When SiO2 in I41/amd is calculated with HSE, the mass density is 3.911 g cm⁻³, the mean nearest-neighbour distance is 1.755 Å, the lattice constant a is 3.482 Å, the unit cell dimension c is 8.417 Å and the shortest distance between silicon and a neighbouring atom is 1.755 Å. Measurements on SiO2 (hexagonal) find a density of 2650 kg/m³, or 2.65 g/cm³ (298 K).
When Zn3Se2Te in I-4m2 (+3% uniaxial strain along [100], other dimensions held) is calculated with PBE0-1/3, the absorption edge at α = 10 μm⁻¹ is 4.167 eV, the reflectivity at 589 nm is 18.11 %, the real part of the complex refractive index at 589 nm is 2.482, the imaginary refractive index (589 nm) is 0.000, the real part of the complex refractive index at 193 nm is 3.074 and the imaginary refractive index (193 nm) is 1.212.
When CsGeF3 in R3c is calculated with SevenNet-0 (machine-learned potential), the E_form is -2.5 eV per atom.
We ran r²SCAN on Mo5CrTa6 in Immm (-1.5% biaxial strain in the (010) plane) and found that its cell volume per atom is 16 Å^3/atom.
When A15 IrTi3 (+1.5% uniaxial strain along [110]) is calculated with GGA-PBEsol (remark: doubtful: the cells may differ in a second way, such as a distortion that only some of them made, so their differences needn't come from the stated change), the electronic DOS in a window of about ±0.2 eV centered on the Fermi energy is 1.262 states/eV per atom.
When B2 TiAu in Pm-3m is calculated with MS0, the cell volume per atom is 17 Å^3/atom. When it is measured, the volume is 17.23 Å³/atom (diffraction).
We ran GGA-PBEsol on γ-Si3N4 in Fd-3m (+3% biaxial strain in the (111) plane, other dimensions held) and found that its absorption edge at α = 10 μm⁻¹ is 5.256 eV, its reflectivity at 589 nm is 17.46 %, its real part of the complex refractive index at 589 nm is 2.435, its imaginary refractive index (589 nm) is 0.000, its real part of the complex refractive index at 193 nm is 3.271 and its imaginary refractive index (193 nm) is 0.650. As measured, unstrained Si3N4 (amorphous, noncrystalline) has a refractive index of 2.022 (at 619.9 nm).
When GaAlPAs in Pmm2 (-3% biaxial strain in the (001) plane) is calculated with GW (G₀W₀@r²SCAN), the calculated VBM–CBM gap is 1.7 eV.
When InHfS2 in R-3m is calculated with r²SCAN, the E_form is -1.3 eV per atom.
We ran GGA-PBEsol on Ti2MnPt2CuMg2 in P-4m2 and found that its lowest optical phonon frequency at Γ (imaginary shown as negative) is 84.23 1/cm.
We ran HSE06+BSE on Pb2CsF5 in I4/mmm and found that its RI at 589 nm (incl. excitons) is 2.018.
We ran LDA on Pb4MnNi3La2 in P-4m2 (remark: not the ground state) and found that its electronic DOS in a window of about ±0.2 eV centered on the Fermi energy is 0.723 states/eV per atom and its max. atomic spin moment ms is 3.424 Bohr magnetons.
When C8H9IN2O3 in P-1 is calculated with HSE06+D3 (remark: doubtful), the CBM effective mass is 3.42 m₀.
We ran HSE on AgYSrSe3 in Cmcm and found that its calculated VBM–CBM gap is 2.2 eV.
When NiPtBa2S6 in Fm-3m is calculated with LAK, the electronic DOS in a window of about ±0.2 eV centered on the Fermi energy is 1.046 states/eV per atom.
We ran HISS on AlGa6NSb6 in Imm2 and found that its cell volume per atom is 25 Å^3/atom.